Simulation summary

SevenNet-l3i5 (machine-learned potential) predicts that trigonal InAl2P3 (P3m1, No. 156) has a shear modulus (Hill average) of 36.84 GPa, a Young's modulus (Hill average) of 93.58 GPa, an elastic constant C11 of 120.7 GPa, an elastic constant C12 of 40.84 GPa, an elastic constant C13 of 35.41 GPa and an elastic constant C33 of 147.6 GPa.
SevenNet-l3i5 (machine-learned potential) gives tetragonal Ba2InNbO6 (P4/mmm, No. 123) a shear modulus (Hill average) of 73.25 GPa, a Young's modulus (Hill average) of 184.6 GPa, an elastic constant C11 of 257.0 GPa, an elastic constant C12 of 80.85 GPa, an elastic constant C13 of 73.74 GPa and an elastic constant C33 of 194.8 GPa.
PET-OMAD-S+D3(BJ) (machine-learned potential) predicts that rhombohedral Li2VBiO6 (R3, No. 146) has a shear modulus (Hill average) of 44.59 GPa, a Young's modulus (Hill average) of 112.9 GPa, an elastic constant C11 of 194.1 GPa, an elastic constant C12 of 89.33 GPa, an elastic constant C13 of 18.76 GPa and an elastic constant C33 of 124.7 GPa.
MACE-MPA-0+D3(BJ) (machine-learned potential) predicts that cubic ZrSiO4 (F-43m, No. 216) has a shear modulus (Hill average) of 14.62 GPa, a Young's modulus (Hill average) of 41.81 GPa, an elastic constant C11 of 112.8 GPa, an elastic constant C12 of 93.36 GPa, an elastic constant C44 of 19.24 GPa and a Poisson's ratio (Hill average) of 0.430. Experimentally, ZrSiO4 (phase not stated) has a Poisson's ratio of 0.25 (298 K). Experimentally, ZrSiO4 (zircon, I41/amd) has a shear modulus of 108.92 GPa (single crystal, 298 K, Hill average from single-crystal elastic constants, ultrasonic pulse) and a Young's modulus of 165 GPa (ceramic, 298 K).
PET-OMat-S (machine-learned potential) gives tetragonal CdHgNi4O8 (I-4m2, No. 119) a shear modulus (Hill average) of 39.19 GPa, a Young's modulus (Hill average) of 106.1 GPa, an elastic constant C11 of 184.2 GPa, an elastic constant C12 of 52.77 GPa, an elastic constant C13 of 119.6 GPa and an elastic constant C33 of 166.0 GPa.
SevenNet-l3i5+D3(BJ) (machine-learned potential) predicts that orthorhombic Ga2SiO5 (Pnnm, No. 58) has a shear modulus (Hill average) of 64.78 GPa, a Young's modulus (Hill average) of 166.3 GPa, a Poisson's ratio (Hill average) of 0.284, a longitudinal speed of sound in a polycrystal of 7.039 km/s, a transverse speed of sound in a polycrystal of 3.867 km/s and an elastic Debye temperature of 562.8 K.
PET-OMat-S (machine-learned potential) gives monoclinic SrHfC4 (C2/m, No. 12) a shear modulus (Hill average) of 42.81 GPa and a Young's modulus (Hill average) of 113.0 GPa.
DFT (PBEsol) predicts that Cs2HgF4 (I4/mmm) has a shear modulus (Hill average) of 10.75 GPa, a Young's modulus (Hill average) of 29.16 GPa, an elastic constant C11 of 55.19 GPa, an elastic constant C12 of 15.36 GPa and an elastic constant C13 of 25.86 GPa.
PET-MAD-S 1.6+D3(BJ) (machine-learned potential) gives BiSbI6 (R3) a shear modulus (Hill average) of 7.18 GPa, a Young's modulus (Hill average) of 17.83 GPa, an elastic constant C11 of 24.41 GPa, an elastic constant C12 of 6.96 GPa, an elastic constant C13 of 5.59 GPa and an elastic constant C33 of 19.30 GPa.
DFT (PBEsol) gives trigonal In5BN6 (P31m, No. 157) a shear modulus (Hill average) of 69.24 GPa, a Young's modulus (Hill average) of 181.2 GPa, an elastic constant C11 of 250.5 GPa, an elastic constant C12 of 115.6 GPa, an elastic constant C13 of 101.4 GPa and an elastic constant C33 of 280.5 GPa.
MACE-MPA-0 (machine-learned potential) predicts that trigonal TaZrN2 (P3m1, No. 156) (remark: doubtful: it relaxed to a cell whose proportions differ from the given one's by over 8%) has a shear modulus (Hill average) of 31.73 GPa, a Young's modulus (Hill average) of 89.74 GPa, an elastic constant C11 of 223.7 GPa, an elastic constant C12 of 148.1 GPa, an elastic constant C13 of 162.7 GPa and an elastic constant C33 of 182.7 GPa.
SevenNet-l3i5 (machine-learned potential) predicts that hexagonal CdS (P63mc, No. 186) (on the lattice of CdSe) has a shear modulus (Hill average) of 17.90 GPa, a Young's modulus (Hill average) of 44.25 GPa, an elastic constant C11 of 52.57 GPa, an elastic constant C12 of 17.58 GPa, an elastic constant C13 of 13.24 GPa and an elastic constant C33 of 58.05 GPa. As measured, unstrained CdS (P63mc) has a C13 of 46.2 GPa (single crystal, 298 K). As measured, unstrained CdS (hexagonal, P63mc) has a shear modulus of 15 GPa (polycrystal, 293 K), a Young's modulus of 42 GPa (293 K, polycrystal average from single-crystal data) and a C33 of 93.79 GPa (single crystal). As measured, unstrained CdS (wurtzite, P63mc) has a C11 of 83.1 GPa and a C12 of 50.4 GPa.
MACE-MPA-0 (machine-learned potential) predicts that trigonal MgCd2CoO4 (P3m1, No. 156) (remark: not the ground state) has a shear modulus (Hill average) of 26.31 GPa, a Young's modulus (Hill average) of 72.61 GPa, an elastic constant C11 of 136.9 GPa, an elastic constant C12 of 78.81 GPa, an elastic constant C13 of 76.25 GPa and an elastic constant C33 of 174.8 GPa.
PET-OMat-S+D3(BJ) (machine-learned potential) gives rhombohedral In2Ga3N5 (R3m, No. 160) a shear modulus (Hill average) of 78.96 GPa, a Young's modulus (Hill average) of 201.1 GPa, an elastic constant C11 of 265.2 GPa, an elastic constant C12 of 88.08 GPa, an elastic constant C13 of 76.40 GPa and an elastic constant C33 of 324.0 GPa.
SevenNet-l3i5 (machine-learned potential) gives trigonal Ga2AlSb3 (P3m1, No. 156) a shear modulus (Hill average) of 16.93 GPa, a Young's modulus (Hill average) of 43.03 GPa, an elastic constant C11 of 55.81 GPa, an elastic constant C12 of 20.01 GPa, an elastic constant C13 of 17.58 GPa and an elastic constant C33 of 60.04 GPa.
PET-MAD-S 1.6 (machine-learned potential) gives trigonal Sn2C5Si (P3m1, No. 156) a shear modulus (Hill average) of 23.73 GPa, a Young's modulus (Hill average) of 67.72 GPa, an elastic constant C11 of 167.2 GPa, an elastic constant C12 of 154.6 GPa, an elastic constant C13 of 102.3 GPa and an elastic constant C33 of 376.9 GPa.
MACE-MPA-0 (machine-learned potential) gives orthorhombic AuAgCd2 (Pmm2, No. 25) a shear modulus (Hill average) of 18.97 GPa, a Young's modulus (Hill average) of 52.32 GPa, a Poisson's ratio (Hill average) of 0.379, a longitudinal speed of sound in a polycrystal of 2.934 km/s, a transverse speed of sound in a polycrystal of 1.296 km/s and an elastic Debye temperature of 161.9 K.
SevenNet-l3i5 (machine-learned potential) predicts that rhombohedral Ti4VCN4 (R3m, No. 160) has a shear modulus (Hill average) of 121.4 GPa, a Young's modulus (Hill average) of 318.0 GPa, an elastic constant C11 of 424.8 GPa, an elastic constant C12 of 189.7 GPa, an elastic constant C13 of 208.8 GPa and an elastic constant C33 of 450.2 GPa.
PET-OMat-S (machine-learned potential) gives WMn (Pm-3m) (remark: not the ground state) a shear modulus (Hill average) of 44.85 GPa, a Young's modulus (Hill average) of 126.6 GPa, an energy relative to the Cmmm structure of -17.35 meV/atom and a Poisson's ratio (Hill average) of 0.411.
SevenNet-l3i5 (machine-learned potential) predicts that rhombohedral Y2Sc2GaN5 (R3m, No. 160) has a shear modulus (Hill average) of 90.27 GPa, a Young's modulus (Hill average) of 231.9 GPa, an elastic constant C11 of 304.7 GPa, an elastic constant C12 of 126.2 GPa, an elastic constant C13 of 102.0 GPa and an elastic constant C33 of 343.8 GPa.
SevenNet-0 (machine-learned potential) predicts that trigonal HfTa2C3 (P-3m1, No. 164) has a shear modulus (Hill average) of 131.2 GPa, a Young's modulus (Hill average) of 342.5 GPa, an elastic constant C11 of 451.5 GPa, an elastic constant C12 of 190.5 GPa, an elastic constant C13 of 231.7 GPa and an elastic constant C33 of 427.1 GPa.
PET-OMat-S (machine-learned potential) gives rhombohedral Hf3Nb2N5 (R-3m, No. 166) a shear modulus (Hill average) of 121.8 GPa, a Young's modulus (Hill average) of 316.3 GPa, an elastic constant C11 of 417.6 GPa, an elastic constant C12 of 163.8 GPa, an elastic constant C13 of 208.2 GPa and an elastic constant C33 of 363.2 GPa.
PET-OMat-S (machine-learned potential) predicts that Sr2MoMnO6 (P4/mmm) has a shear modulus (Hill average) of 71.25 GPa, a Young's modulus (Hill average) of 180.1 GPa, an elastic constant C11 of 253.6 GPa, an elastic constant C12 of 65.66 GPa, an elastic constant C13 of 82.91 GPa and an elastic constant C33 of 182.2 GPa.
MACE-MPA-0 (machine-learned potential) predicts that orthorhombic PtPd2Co3Si3 (Amm2, No. 38) has a shear modulus (Hill average) of 70.72 GPa, a Young's modulus (Hill average) of 189.3 GPa, a Poisson's ratio (Hill average) of 0.339, a longitudinal speed of sound in a polycrystal of 5.440 km/s, a transverse speed of sound in a polycrystal of 2.688 km/s and an elastic Debye temperature of 386.0 K.
r2SCAN meta-GGA gives cubic BN (F-43m, No. 216) a shear modulus (Hill average) of 404.2 GPa, a Young's modulus (Hill average) of 902.8 GPa, an elastic constant C11 of 825.7 GPa, an elastic constant C12 of 176.1 GPa and an elastic constant C44 of 467.9 GPa. When it is measured, the shear modulus is 405 GPa (cubic, polycrystal, 298 K, binderless sintered, grain size 2-12 um), the Young's modulus is 909 GPa (single crystal), the C11 is 820 GPa, the C12 is 190 GPa (cubic (c-BN)) and the C44 is 480 GPa.
DFT (PBEsol) predicts that tetragonal GaBP2 (P-4m2, No. 115) has a shear modulus (Hill average) of 83.70 GPa, a Young's modulus (Hill average) of 202.7 GPa, an elastic constant C11 of 233.0 GPa, an elastic constant C12 of 35.03 GPa and an elastic constant C13 of 72.58 GPa.
DFT (PBE) predicts that rutile GeO2 (P42/mnm, No. 136) has a shear modulus (Hill average) of 123.9 GPa, a Young's modulus (Hill average) of 305.8 GPa, an elastic constant C11 of 255.4 GPa, an elastic constant C12 of 122.7 GPa and an elastic constant C13 of 141.4 GPa. When it is measured, the shear modulus is 150 GPa (tetragonal, isotropic average), the Young's modulus is 378 GPa (tetragonal), the C11 is 337.2 GPa (single crystal, ultrasonics), the C12 is 188.2 GPa (single crystal, ultrasonics) and the C13 is 187.4 GPa (rutile structure, 298 K).
MACE-MPA-0 (machine-learned potential) gives monoclinic AgCrWS4 (P2/m, No. 10) a shear modulus (Hill average) of 13.56 GPa and a Young's modulus (Hill average) of 36.96 GPa.
BLYP predicts that cubic TiSiO4 (F-43m, No. 216) has a shear modulus (Hill average) of 25.23 GPa, a Young's modulus (Hill average) of 70.12 GPa, an elastic constant C11 of 128.0 GPa, an elastic constant C12 of 94.55 GPa and an elastic constant C44 of 33.24 GPa.
Vashishta (force field) predicts that 4H-SiC (P63mc, No. 186) (started as P63mc) has a shear modulus (Hill average) of 130.8 GPa and a Young's modulus (Hill average) of 330.2 GPa. In experiments on SiC (P63mc), the Young's modulus is 440 GPa (mixed 4H and 6H, ceramic, 1 wt% C added, 0.22 wt% O in powder, mainly 6H). In experiments on SiC (phase not stated), the shear modulus is 168 GPa (298 K).
r2SCAN+rVV10 predicts that cubic Cu3TaTe4 (P-43m, No. 215) has a shear modulus (Hill average) of 25.00 GPa, a Young's modulus (Hill average) of 61.57 GPa, an elastic constant C11 of 69.98 GPa, an elastic constant C12 of 22.28 GPa and an elastic constant C44 of 25.81 GPa.
DFT (PBEsol) gives trigonal Hg3S2Se (P3m1, No. 156) (remark: doubtful) a shear modulus (Hill average) of 14.12 GPa, a Young's modulus (Hill average) of 39.12 GPa, an elastic constant C11 of 80.58 GPa, an elastic constant C12 of 47.97 GPa, an elastic constant C13 of 41.01 GPa and an elastic constant C33 of 89.39 GPa.